Q: What does DFT (PBE) give for La₂Ni₄SiGe₃ (Amm2, orthorhombic)?
A: The volume is 17.6 Å³ per atom.

Task: estimate the PET-OMat-S (machine-learned potential) result for HfSn₂N₄ (P2₁/m, monoclinic).
Answer: volume 16.8 Å³ per atom

Q: What does DFT (PBE) give for YPb₂TaO₆ (Amm2, orthorhombic)?
A: The volume is 16.2 Å³ per atom.

Task: estimate the r2SCAN meta-GGA result for wurtzite aluminum phosphide.
Answer: volume 20.6 Å³ per atom

Task: estimate the SevenNet-0+D3(BJ) (machine-learned potential) result for 2H-tin disulfide.
Answer: volume 22.7 Å³ per atom

Q: What does DFT (PBEsol) give for In4GaTe5 (C2/m)?
A: The volume is 28.1 Å³ per atom.

Q: What does DFT (PBEsol) give for Mg₃STe₂ (C2/m, monoclinic)?
A: The volume is 22.9 Å³ per atom.

Q: What does DFT (PBE) give for Zn₂SO (P-4m2, tetragonal)?
A: The volume is 15.9 Å³ per atom.

Q: What does r2SCAN meta-GGA give for B1 scandium arsenide?
A: The volume is 20.5 Å³ per atom.
In experiments on it, the volume is 20.39 Å³/atom (diffraction).

Task: estimate the MEAM (force field) result for B1 aluminum nitride.
Answer: volume 8.6 Å³ per atom
Measurements on AlN (P63mc) find a volume of 10.43 Å³/atom (diffraction).

Q: What does rev-vdW-DF2 give for ZrSSe (C2/m)?
A: The volume is 24.0 Å³ per atom.

Q: What does SevenNet-0 (machine-learned potential) give for LiH₂OBr (Cmcm, orthorhombic)?
A: The volume is 13.1 Å³ per atom.
Experimentally, LiH2OBr (Cmcm) has a volume of 12.80 Å³/atom (diffraction).